Simulation summary

With LDA, we obtain for Ni3PPd3Si2 [#189] a formation energy from the elements of -0.69 eV per atom.
In experiments on TaSe2 (P63/mmc), the volume is 21.58 Å³/atom (diffraction). With optB86b-vdW, we obtain for 2H-TaSe2 [P63/mmc] an average volume per atom of 21.8 Å³ per atom.
Calculations on Ba5Mg30P7 [P4/mmm] with r2SCAN yield a solar absorptance α_s (flat surface) of 25 %, a −ε_1/ε_2 at 532 nm of 1.49, a reflectance at 532 nm of 70 %, a visible light transmission (VLT) at 10 nm film thickness of 46 %, a polarised reflectance contrast ΔR at 532 nm of 8 points and a middle principal plasma frequency normalised by the highest of 1.
With r2SCAN, we obtain for NbSbTi2 [#40] a D_calc of 7.16 g/cm3, an energy relative to competing phases of 5 meV per atom, a cohesion energy of 5.00 eV per atom and a DOS(E_F) of 0.81 per eV per atom.
With HSE06, we obtain for lithium hexafluoroferrate [#148] an average volume per atom of 10.2 Å³ per atom.
Calculations on K2Mo5S6V [#6] with PBE yield a plasma frequency ratio (largest/intermediate) of 9.9.
Measurements on PbMoO4 (I41/a) find a density of 6.95 g/cm³ (tetragonal 4/m, single crystal). Calculations on scheelite-type lead molybdate with r2SCAN+rVV10 yield a D_calc of 6.92 g/cm3 and a cohesion energy of 5.42 eV per atom.
With r2SCAN, we obtain for Heusler Cu2InTi a ρ(300 K) of 18.4 μΩ·cm.